DFT results

huntite-type GdFe3(BO3)4, on the r2SCAN+U structure by PBE0 -> calculated band gap 4.54 eV
blythite (Mn5Si3O12) by rVV10 -> bulk modulus B_0 141 GPa; vs experiment: bulk modulus 151.6 GPa (garnet (blythite), isothermal, high-pressure X-ray diffraction)
DyCuGe (P63mc) by r2SCAN0 -> formation energy -0.83 eV per atom
chalcopyrite CuFeS2 by r2SCAN0 -> calculated band gap 2.64 eV; vs experiment: band gap 0.53 eV (chalcopyrite)
CsYHgSe3 (cesium yttrium mercury selenide) (Cmcm) by PBE+D3 -> formation energy -1.26 eV per atom
monazite NdPO4 by B3LYP -> bulk modulus B_0 116 GPa; vs experiment: bulk modulus 127 GPa (polycrystal)
triclinic CuWO4 (P-1) by HSE06+D3 -> bulk modulus B_0 130 GPa; vs experiment: bulk modulus 139 GPa
HfRh (Pm-3m) by HSEsol -> spin moment of rhodium 0.28 μB
Nd10OSe14 (I41/acd) by r2SCANh -> a-axis length 15.712 Å, unit-cell parameter c 20.781 Å; vs experiment: a = 15.598, c = 20.629 Å (293 K, diffraction)
Pb5Ge3O11 (P3) by rVV10 -> bulk modulus B_0 42 GPa; vs experiment: bulk modulus 39.44 GPa (trigonal, single crystal, 298 K, Hill average of single-crystal constants, adiabatic, resonance)
scheelite-type CaWO4 by optB86b-vdW -> orientation-averaged shear modulus G 35.8 GPa, polycrystalline elastic modulus E 93.8 GPa, Poisson's ratio (polycrystalline average) 0.310, C11 148 GPa, C12 66.4 GPa, C13 46.8 GPa; vs experiment: shear modulus 37.41 GPa (tetragonal, 293 K, Hill average of measured adiabatic single-crystal elastic constants), Young's modulus 96 GPa, Poisson's ratio 0.299 (tetragonal, 293 K, Hill average of single-crystal elastic constants), C11 143.9 GPa (300 K, ultrasound velocities), C12 55.4 GPa (single crystal, 293 K), C13 56.17 GPa (300 K, ultrasound velocities)
CuCd(SeO3)2 (P21/c) by r2SCAN+rVV10 -> energy required to separate the solid into free neutral atoms 3.79 eV per atom
La2Ti2O7 (lanthanum titanium oxide) (P2_1) by revPBE (remark: of the electrons alone, at long wavelengths) -> index of refraction 2.31, birefringence 0.139
calcite CaCO3 (R-3c) by r2SCAN+D3 -> a-axis length 4.994 Å, unit-cell parameter c 16.849 Å; vs experiment: a = 4.99, c = 17.04 Å (calcite)
Na2Ga2GeS6 (Fdd2), on the r2SCAN structure by G0W0 from r2SCAN, plus r2SCAN's shift by spin-orbit coupling -> calculated band gap 4.54 eV; vs experiment: band gap 3.1 eV
CsTa3O6(SeO3)2 (P-3m1) by r2SCAN+D4 -> calculated minimum vertical gap between the valence and conduction bands 3.18 eV
rock salt LiCl (Fm-3m), on the r2SCAN structure by mBJ -> calculated band gap 8.60 eV; vs experiment: band gap 9.4 eV (NaCl structure)
CsErZnSe3 (cesium erbium zinc selenide) (Cmcm) by vdW-DF-cx -> mean atomic volume 28.8 Å³/atom; vs experiment: volume 29.45 Å³/atom (153 K, diffraction)
Li2SO4·H2O (P2_1) by DFT (r2SCAN) -> formation energy -1.73 eV per atom; vs experiment: formation enthalpy -414.2 kcal/mol for Li2SO4(H2O), or -1.7961 eV/atom (298 K)
Pr3Ga3Ge2O10S3 (P-62c) by rev-vdW-DF2 -> formation energy -2.23 eV per atom
perovskite KCuF3 (I4/mcm) by r2SCAN+D3 -> a-axis length 5.789 Å, unit-cell parameter c 7.796 Å; vs experiment: a = 5.857, c = 7.849 Å
alpha-ThSi2-type LaSi2 by DFT (r2SCAN) -> a-axis length 4.381 Å, unit-cell parameter c 13.667 Å; vs experiment: a = 4.28, c = 13.75 Å (C_c (ThSi2 type))
K (Im-3m) by revPBE -> mean atomic volume 79.6 Å³/atom; vs experiment: volume 71.77 Å³/atom (66 K, diffraction)
AlTi4N3 (aluminum titanium nitride) (P6_3/mmc) by DFT (r2SCAN) -> mean atomic volume 11.2 Å³/atom; vs experiment: volume 11.33 Å³/atom (diffraction)